Pr3Lu3CrSbTe (P-6), (12-30) slab by r2SCAN → specific surface energy 0.94 J/m^2
Ba5PbNb2S10 (Fmm2) by r2SCAN → formation enthalpy -1.77 eV atom⁻¹
La2VO5 (P21/m) by r2SCAN+U → density 5.50 g/cc, energy above the convex hull of competing phases -10 meV/atom
LaY2GaO6 (Cm) by r2SCAN → density 5.68 g/cc, energy above the convex hull of competing phases 33 meV/atom, cohesive energy per atom 6.60 eV atom⁻¹
ScVWO7 (P213) by r2SCAN+rVV10 → calculated smallest valence-to-conduction band separation at the same k-point 3.49 eV
NiVTe2 (Pmna) by r2SCAN+rVV10 → formation enthalpy -0.41 eV atom⁻¹
Ba4Ru3O12 (R-3m) by r2SCAN → K_0 113 GPa
In2Te5(I) by r2SCAN+rVV10 → cell volume per atom 35.1 Å3/atom; vs experiment: In2Te5 (C2/c): volume 35.19 Å³/atom (diffraction)
CoZn (P-6m2) by r2SCAN → cell volume per atom 12.1 Å3/atom
CuGe3 (Pmma) by r2SCAN → cell volume per atom 20.0 Å3/atom
CsMg(BF4)3 (R3c) by HSE06 → calculated smallest valence-to-conduction band separation at the same k-point 10.27 eV
BaGe2NbN5 (P63/mmc), no spin by r2SCAN → density 5.48 g/cc, cohesive energy per atom 5.04 eV atom⁻¹